{"formula": "demicheleite-(I) (BiSI)", "xc": "DFT (LDA)", "calculated direct band gap [eV]": 1.623, "experimental value": "smallest direct gap = 1.63 eV (room-temperature photoluminescence peak)"}
{"formula": "Al2PSb(11-20) surface", "sg": "#156", "case": "thickness t = 4.1 Å", "xc": "HSEsol", "calculated direct band gap [eV]": 2.505}
{"formula": "GeSi2C2Sn(11-20) surface", "sg": "#156", "case": "thickness t = 7.0 Å", "xc": "DFT (PBEsol)", "remark": "doubtful: the gap is so narrow that the bands may be crossed or inverted", "calculated direct band gap [eV]": 0.195}
{"formula": "alpha-quartz-type CO2(0001) surface", "case": "thickness t = 6.1 Å", "xc": "DFT (PBEsol)", "calculated direct band gap [eV]": 5.239}
{"formula": "anti-CdCl2-type Cs2O", "sg": "R-3m", "xc": "DFT (PBEsol)", "calculated direct band gap [eV]": 1.492, "experimental value": "smallest direct gap = 2.2 eV (powder, 4.2 K, optical absorption)"}
{"formula": "Ga2Al3P4As(11-20) surface", "sg": "#160", "case": "thickness t = 3.9 Å", "xc": "r2SCAN+rVV10", "calculated direct band gap [eV]": 2.476}
{"formula": "Bi4SSe5", "sg": "#12", "case": "ultrathin sheet, 2L", "xc": "r2SCAN+D4", "calculated direct band gap [eV]": 0.750}
{"formula": "MgZnO2(10-10) surface", "sg": "#166", "case": "thickness t = 5.3 Å", "xc": "PBE+D3", "calculated direct band gap [eV]": 1.081, "experimental value": "MgZnO2 (alloy, P63mc): band gap = 4.5 eV (film)"}
{"formula": "AlN(1 1 0) surface", "sg": "#225", "case": "thickness t = 5.7 Å", "xc": "hybrid DFT (HSE06)", "calculated direct band gap [eV]": 1.955, "experimental value": "AlN (F-43m): smallest direct gap = 5.93 eV (film, spectroscopic ellipsometry)"}
{"formula": "ZrS2", "sg": "P21/c", "case": "(001) surface, 9.3 Å film", "xc": "HSE06@PBE", "calculated direct band gap [eV]": 2.229}
{"formula": "As4P3I3", "sg": "#8", "case": "ultrathin sheet, 2L", "xc": "PBE+D4", "remark": "doubtful: the gap is so narrow that the bands may be crossed or inverted", "calculated direct band gap [eV]": 0.047}
{"formula": "Ge3Si", "sg": "P63mc", "case": "(10-10) surface, 6.9 Å film, hydrogen-capped", "xc": "hybrid DFT (HSE06)", "calculated direct band gap [eV]": 1.850}